Computed values

formula & symmetry & system & functional & remark & result & measured \\
\hline
hexagonal Al4SiC4 & - & - & HSE06 & - & calculated bandgap energy 1.97 eV & band gap 2.5 eV (hexagonal wurtzite-type Al4SiC4, phase modulated spectroscopic ellipsometry) \\
Hg4RhNi & I4/mmm & - & PBEsol & - & calculated bandgap energy 0.00 eV & - \\
LiAsF6 & C2/m & - & PBEsol & - & εs 5.9 & - \\
Zn6S5Se & No. 12 & - & PBEsol & - & volume 16.2 Å³ per atom & - \\
PbMgSSe & C2/m & - & SevenNet-0 (machine-learned potential) & - & lowest optical phonon frequency at Γ (imaginary shown as negative) 44.69 cm⁻¹ & - \\
Li2Sr2BrCl5 & P1 & on the lattice of Li2Ca2BrCl5 & HSE06 & - & calculated bandgap energy 6.42 eV & - \\
CoFe3B2 & No. 42 & - & r2SCAN & - & formation enthalpy -0.24 eV/atom & - \\
MgPb2S3 & No. 164 & - & HSE06 & - & calculated smallest direct gap 1.382 eV & - \\
PdTl2F3Br & No. 38 & - & r2SCAN+SOC & - & volume 22.0 Å³ per atom & - \\
VMgGe & No. 129 & at 2 GPa & vdW-DF3-opt1 & - & volume 16.0 Å³ per atom & - \\
GaAlCdSe3Te & No. 1 & under biaxial strain of +1.5% in the (100) plane & r2SCAN & without LO-TO splitting & highest phonon wavenumber at q = 0 (without LO–TO splitting) 352 cm⁻¹ & - \\
Pt3HfSc2 & No. 71 & - & r2SCAN & - & density of states within about 0.2 eV of the Fermi energy 0.503 states/eV per atom & - \\